* GaAlAsBi (No. 24), +1% biaxial strain in the (001) plane: r²SCAN total energy per atom referenced to zero strain 1.450 meV atom⁻¹, average in-plane stress (tensile positive) 0.877 GPa
* GeSi3C3Sn (No. 156): GGA-PBE enthalpy of formation 0.40 eV atom⁻¹
* AgLi3B4C4 (No. 10): AM05 (remark: doubtful: it includes the strain energy of another functional's geometry) enthalpy of formation -0.15 eV atom⁻¹
* Zn5Hg2S6Te (No. 160): DFT-LDA compression modulus 73 GPa
* ordered CuIn0.5Al0.5Te2 (No. 82): BLYP+D3 cell volume per atom 29.4 Å3/atom
* VInCs4P4 (No. 23): GGA-PBE (remark: doubtful: the gap is so narrow that the bands may be inverted) conduction-band effective mass 2.14 m_e
* TiVTa2Si4 (No. 25): PET-OMAD-S (machine-learned potential) Hill shear modulus 60.27 GPa, Hill Young's modulus EH 162.0 GPa, Voigt-Reuss-Hill Poisson ratio ν_VRH 0.344, speed of sound (longitudinal, polycrystalline) 5.581 km s⁻¹, aggregate shear-wave velocity VS 2.723 km s⁻¹, Debye temperature from elastic constants 372.3 K
* TiSiC2 (No. 186): rev-vdW-DF2 theoretical smallest direct gap 1.178 eV
* CaCdZn (Ima2): PET-OMAD-S (machine-learned potential) cell volume per atom 22.7 Å3/atom
* ordered Si0.5Ge0.5 (No. 164), +0.8% biaxial strain in the (11-20) plane: GGA-PBE out-of-plane strain normal to (11-20) -0.331 %
* KLiBi2O6 (R3m): SevenNet-0 (machine-learned potential) enthalpy of formation -0.97 eV atom⁻¹
* beta-PbO2: MACE-MPA-0 (machine-learned potential) (remark: without LO-TO splitting) maximum zone-center phonon frequency (no LO-TO splitting) 600 cm-1 [measured: highest zone-centre phonon 653 cm⁻¹ (Raman)]
* TiAl2BaO6 (No. 155): optB86b-vdW (remark: doubtful: it includes the strain energy of another functional's geometry) enthalpy of formation -2.93 eV atom⁻¹
* ordered Mg0.8Zn0.2Se (No. 87): GGA-PBE Hill shear modulus 40.26 GPa, Hill Young's modulus EH 99.49 GPa, C11 113.9 GPa, C12 37.26 GPa, C13 36.98 GPa
* HfPI (No. 156): vdW-DF2 enthalpy of formation -1.04 eV atom⁻¹
* wurtzite CdSe, -0.5% uniaxial strain along [0001]: PET-OMat-S+D3(BJ) (machine-learned potential) total energy per atom referenced to zero strain 0.125 meV atom⁻¹, applied uniaxial stress (σ > 0 for tension) -0.282 GPa